Computed values

## ZrCr6Si6 (P6/mmm)
DFT-PBE results
maximum local spin moment: 0.000 Bohr magnetons

## CdMnCl4, sheet, -1% uniaxial strain in its plane, at right angles to a shortest lattice vector
PBE+U results
maximum local spin moment: 4.642 Bohr magnetons

## hexagonal Mn1 Sn4 Ti1 (P6222)
DFT-PBE results
maximum local spin moment: 2.930 Bohr magnetons

## orthorhombic Co1 Ge1 Zr1 (Pnma)
DFT-PBE results
maximum local spin moment: 0.000 Bohr magnetons

## monoclinic Ba1 O8 P2 V1 (C2/c)
DFT (r2SCAN) results
maximum local spin moment: 1.020 Bohr magnetons

## cubic Mo1 O1 S1 (F-43m)
WC results
maximum local spin moment: 1.493 Bohr magnetons

## rhombohedral CrCl3 (R-3)
DFT (r2SCAN) results
maximum local spin moment: 2.776 Bohr magnetons
experimental value: ordered moment 2.86 μB (single crystal, for Cr, 5.5 K, single-crystal neutron diffraction)

## monoclinic Cs1 Gd1 Te3 Zn1 (P21/m)
PBE+U results
maximum local spin moment: 6.880 Bohr magnetons

## rhombohedral BiFeO3 (R3c)
MS2 results
maximum local spin moment: 2.147 Bohr magnetons
experimental value: ordered moment 4.11 μB (rhombohedrally distorted perovskite, single crystal, for Fe)

## rhombohedral Fe1 Nb6 O18 Pb2 (R3)
DFT (r2SCAN) results
maximum local spin moment: 3.580 Bohr magnetons

## orthorhombic Co1 Ga4 Zr1 (Cmcm)
DFT-PBE results
maximum local spin moment: 0.000 Bohr magnetons

## rhombohedral Ba1 Fe2 Mn2 O8 (R-3)
DFT (r2SCAN) results
maximum local spin moment: 3.890 Bohr magnetons

## monoclinic As4 Cl2 Cr1 H12 I1 (C2/m)
LAK results
maximum local spin moment: 2.922 Bohr magnetons

## CrGeTe3, sheet, on the lattice of CrSiTe3
DFT-PBEsol results
maximum local spin moment: 2.981 Bohr magnetons

## ilmenite-type manganese metastannate
PBEsol+U results
maximum local spin moment: 4.622 Bohr magnetons

## rhombohedral Bi2 Fe1 O6 Sc1 (R3)
r²SCAN+rVV10 results
maximum local spin moment: 4.091 Bohr magnetons

## EuPbSeTe (R3m), +1.5% biaxial strain in the (0001) plane
r²SCAN+rVV10 results
maximum local spin moment: 6.555 Bohr magnetons

## orthorhombic copper iron tin sulphide (Cu2FeSnS4) (Fmm2), under uniaxial strain of +0.5% in the [100] direction
PBE0 results
maximum local spin moment: 3.414 Bohr magnetons

## triclinic cobalt(II) metavanadate
DFT (r2SCAN) results
maximum local spin moment: 2.660 Bohr magnetons
experimental value: CoV2O6 (C2/m): ordered moment 4.77 μB (for Co, 4 K, neutron powder diffraction)

## PbMnCl6 (Pmma), on the lattice of PbTiCl6
rVV10 results
maximum local spin moment: 3.552 Bohr magnetons

## monoclinic Ag2 Ni3 O8 V1 (Cc)
DFT (r2SCAN) results
maximum local spin moment: 1.630 Bohr magnetons

## monoclinic manganese silicon nitride (MnSiN2) (Cm), under uniaxial strain of -4.5% in the [001] direction
DFT-PBEsol results
maximum local spin moment: 1.843 Bohr magnetons
strain energy per atom: 30.42 meV/atom
uniaxial stress (tension positive): -22.71 GPa

## LuMn3B4O12 (R32)
DFT (r2SCAN) results
maximum local spin moment: 3.900 Bohr magnetons

## tetragonal Ag1 Bi1 Co2 O4 (P4/nmm)
PBE+U results
maximum local spin moment: 2.630 Bohr magnetons

## hexagonal Mo1 Se4 V1 (P-6m2)
DFT (LDA) results
maximum local spin moment: 0.503 Bohr magnetons

## RbNiFeF6 (C2/c)
DFT (r2SCAN) results
maximum local spin moment: 4.260 Bohr magnetons

## rhombohedral Ca1 O8 V4 (R-3m)
vdW-DF results
maximum local spin moment: 1.442 Bohr magnetons

## tetragonal Mn1 O6 Sr2 Ti1 (P4/mmm)
PBE+U results
remark: not the ground state
maximum local spin moment: 3.018 Bohr magnetons

## monoclinic Cr4 F11 O1 (C2)
DFT (r2SCAN) results
maximum local spin moment: 2.870 Bohr magnetons

## rhombohedral C2 Fe1 Mn1 O6 (R-3)
r²SCAN+rVV10 results
maximum local spin moment: 4.253 Bohr magnetons

## GdCu9Sn4 (I4/mcm)
PBE+U results
maximum local spin moment: 6.950 Bohr magnetons

## tetragonal In2 V1 Zr2 (P4/mbm)
DFT-PBE results
maximum local spin moment: 2.230 Bohr magnetons